Formation energy: theory against experiment

Co2MnGe (Fm-3m)
- calculated, vdW-DF-cx: -0.264 eV/atom
- calculated, PBE0: -0.196 eV/atom
- calculated, HSE06 hybrid DFT: -0.186 eV/atom
- experiment: -126.4 kJ/mol, or -0.3275 eV/atom (formation enthalpy, powder, 298 K, high-temperature direct synthesis calorimetry)
- experiment: -127 kJ/mol, or -0.328 eV per atom (formation enthalpy, give or take 0.031, at 298 K, by direct synthesis calorimetry)

bixbyite-type Tb2O3
- calculated, r2SCAN meta-GGA: -3.871 eV/atom
- experiment: -1865.2 kJ/mol, or -3.8663 eV/atom (formation enthalpy, cubic, 298 K)
- experiment: -1865 kJ/mol, or -3.866 eV/atom (formation enthalpy, powder, 298.15 K, assessed solution calorimetry)
- experiment: -1864 kJ/mol, or -3.864 eV/atom (formation enthalpy, C-type)
- experiment: -445.6 kcal/mol, or -3.865 eV/atom (formation enthalpy, 298 K)

AgNO2 (Imm2)
- calculated, r2SCAN meta-GGA: -0.15 eV/atom
- calculated, r²SCAN+rVV10: -0.185 eV/atom
- calculated, HSE06 hybrid DFT: -0.111 eV/atom
- experiment: -44.36 kJ/mol, or -0.1149 eV/atom (formation enthalpy, 298.15 K)
- experiment: -45.08 kJ/mol, or -0.1168 eV/atom (formation enthalpy, 298.15 K, evaluated value quoted from National Bureau of Standards Technical Note 270)
- experiment: -45 kJ/mol, or -0.117 eV/atom (formation enthalpy, orthorhombic, 298 K)

Na2HPO3·5H2O (Pmn21)
- calculated, r²SCAN+rVV10: -1.379 eV/atom
- calculated, r2SCAN meta-GGA: -1.354 eV/atom
- experiment: -684.2 kcal/mol for Na2HPO3(H2O)5, or -1.349 eV/atom (formation enthalpy, 298 K)
- experiment: -2897 kJ/mol for Na2HPO3(H2O)5, or -1.365 eV/atom (formation enthalpy, 298 K)

stumpflite (PtSb)
- calculated, DFT (PBE): -0.413 eV/atom
- calculated, HSE06 hybrid DFT: -0.538 eV/atom
- calculated, DFT (PBEsol): -0.412 eV/atom
- experiment: -105 kJ/mol, or -0.545 eV/atom (formation enthalpy, 298.15 K, direct synthesis calorimetry)

ScAu2 (I4/mmm)
- calculated, HSE06 hybrid DFT: -0.853 eV/atom
- calculated, r2SCAN meta-GGA: -0.874 eV/atom
- calculated, DFT (PBEsol): -0.85 eV/atom
- experiment: -250.2 kJ/mol, or -0.8644 eV/atom (formation enthalpy, high-temperature direct synthesis calorimetry)

TlAgS (Pnma)
- calculated, HSE06 hybrid DFT: -0.256 eV/atom
- calculated, HSE06+D3: -0.24 eV/atom
- calculated, DFT (PBE): -0.215 eV/atom
- experiment: -72.91 kJ/mol, or -0.2519 eV/atom (formation enthalpy, 298 K, EMF)

antifluorite Li2Se (Fm-3m)
- calculated, DFT (PBE): -1.271 eV/atom
- calculated, DFT-LDA: -1.309 eV/atom
- calculated, r2SCAN meta-GGA: -1.429 eV/atom
- experiment: -401.8 kJ/mol, or -1.388 eV/atom (formation enthalpy)
- experiment: -420 kJ/mol, or -1.45 eV/atom (formation enthalpy, 298 K, thermochemical tables)
- experiment: -442.3 kJ/mol, or -1.528 eV/atom (formation enthalpy, calorimetry)
- experiment: -420.1 kJ/mol, or -1.451 eV/atom (formation enthalpy, 298 K)